| Compound | Space group | System | Method | Remark | Result | experimental value |
|---|---|---|---|---|---|---|
| LiNbS3 | R3c | - | r2SCAN+D3(BJ)-ATM | without LO-TO splitting | highest-frequency Γ mode without LO–TO splitting 456 cm^-1 | - |
| MoReS3Se | Pm | - | PBE+D3(BJ) | - | a-axis length 5.486 Å; cell parameter along the b axis 3.135 Å; length of lattice vector c 12.30 Å; mass density 7.181 g/cm³; average distance from each atom to its closest neighbor 2.408 Å; ∠(a, c) of the conventional cell 90.55 ° | - |
| CuBr | P4/nmm | on the lattice of CuI | optB88-vdW | without LO-TO splitting | highest-frequency Γ mode without LO–TO splitting 147 cm^-1 | unstrained CuBr (F-43m): highest zone-centre phonon 135 cm⁻¹ (77 K, inelastic neutron scattering) |
| Ni3RuSi8 | Cmmm | - | r²SCAN | doubtful: it includes the strain energy of another functional's geometry | enthalpy of formation -0.36 eV per atom | - |
| InO3Sc | P63/mmc | with the lattice vectors of InGaO3 | DFT-LDA | - | theoretical smallest direct gap 2.919 eV | - |
| Na6MnCl8 | Fm-3m | - | r²SCAN | - | atomic volume 22.8 Å³/atom | volume 23.59 Å³/atom (diffraction) |
| AuB3Sb3 | Pm | - | SCAN | doubtful: it includes the strain energy of another functional's geometry | enthalpy of formation 0.60 eV per atom | - |
| O3PbRu | I4/mcm | - | GGA-PBEsol | - | magnetization M 0.26 μB per atom | - |
| AlGa2N3 | P3m1 | +1.2% (10-10) biaxial strain | GGA-PBE | - | strain energy Es 3.668 meV/atom; mean biaxial stress (tension positive) 4.359 GPa | - |
| HfSSe | - | sheet, +1.6% uniaxial strain along a shortest lattice vector | DFT-LDA | - | E_vac − E_CBM 5.30 eV | - |
| BaO6PbZr2 | I4mm | -1.6% (001) biaxial strain | GGA-PBEsol | - | mh* (harmonic average over directions) 0.941 mₑ; strain energy Es 6.981 meV/atom; mean biaxial stress (tension positive) -4.462 GPa | - |
| Br3P | P63 | -1% (0001) biaxial strain | r2SCAN+D3(BJ) | - | theoretical band gap Eg 3.25 eV | - |